Q: What does r2SCAN+U give for CoHfF6 (space group P312)?
A: The volume per atom is 13.4 Å³ per atom.

Q: What does r2SCAN+rVV10 give for ZrNi2Si2 (space group I4/mmm)?
A: The volume per atom is 13.5 Å³ per atom.
When it is measured, the volume is 13.61 Å³/atom (diffraction).

Task: estimate the r2SCAN+rVV10 result for Lu2Bi2Hf3S12 (space group C2/m).
Answer: volume per atom 25.0 Å³ per atom

Q: What does r2SCAN give for Cs2KTaS4 (space group P212121, orthorhombic)?
A: The volume per atom is 34.4 Å³ per atom.

Q: What does r2SCAN give for ScAu2GaSi (space group I4mm, tetragonal)?
A: The volume per atom is 18.1 Å³ per atom.

Task: estimate the PBE result for Ba2NdBiO6 (space group Fm-3m, cubic).
Answer: volume per atom 17.3 Å³ per atom

Task: estimate the PBE result for Li4SiO4 (space group Cmcm, orthorhombic).
Answer: volume per atom 9.2 Å³ per atom

Task: estimate the PBE result for YPt2B2 (space group C2/c) (no spin).
Answer: volume per atom 14.6 Å³ per atom